First-principles data

orthorhombic Ag2Sn (space group Cmcm) by SevenNet-0 (machine-learned potential) (remark: doubtful: it relaxed to a cell whose proportions differ from the given one's by over 8%) -> volume per atom 21 Å3/atom
Rb2SeCl4IBr (space group I4mm), +2.4% biaxial strain in the (110) plane by PET-OMat-S (machine-learned potential) -> volume per atom 35 Å3/atom
AlAsO4 (space group I41md) by r²SCAN -> volume per atom 9 Å3/atom; vs experiment: AlAsO4 (P3121): volume 13.63 Å³/atom (293 K, diffraction)
VWCuPt (space group Pmmm) by HSE12s -> volume per atom 14 Å3/atom
Y4ZnAl3 (space group P4/mmm) by PET-OMat-S (machine-learned potential) -> volume per atom 23 Å3/atom
Ga3AlSb4 (space group Amm2) by r²SCAN -> volume per atom 29 Å3/atom
Ge7C (space group Amm2), -1.6% biaxial strain in the (001) plane by SOGGA -> volume per atom 19 Å3/atom
LaTeF (space group R-3m) by PBEsol -> volume per atom 28 Å3/atom
monoclinic ordered Mg0.25Zn0.75S0.5Te0.5 (space group Pm) by r²SCAN -> volume per atom 25 Å3/atom
tetragonal Fe2PdPt (space group I-4m2) by HSE06 (remark: doubtful: this method may have relaxed the cell to another structure than the given one) -> volume per atom 14 Å3/atom
L12 TaCo3 (space group Pm-3m) by PBEsol -> volume per atom 12 Å3/atom; vs experiment: volume 12.36 Å³/atom (diffraction)
orthorhombic Ba2Ge6PdPt (space group Amm2) by PBEsol -> volume per atom 21 Å3/atom